Formula	Symmetry	System	Theory	Remark	Result	experiment
monoclinic Ag₅Ga₄Te₉	C2	-	r²SCAN	-	ρ_calc 5.91 g/cc; energy relative to the most stable decomposition products 17 meV atom⁻¹; atomization energy per atom 2.86 eV atom⁻¹; total DOS at the Fermi energy 0.32 per eV per atom	-
monoclinic cadmium gallium selenide	Pc	-	r2SCAN+rVV10	-	average volume per atom 25 Å^3/atom	CdGa2Se4 (I-4): volume 25.28 Å³/atom (diffraction)
orthorhombic AlTeI	Pnma	-	r²SCAN	-	average volume per atom 38 Å^3/atom	-
CaCu5-type SrCu₅	-	(0001) facet	r²SCAN	on the SrCu2 side of (0001), N next to Cu and Sr, H to Cu	r2SCAN energy of NH₃ fragments coadsorbed on neighboring sites -1.01 eV	-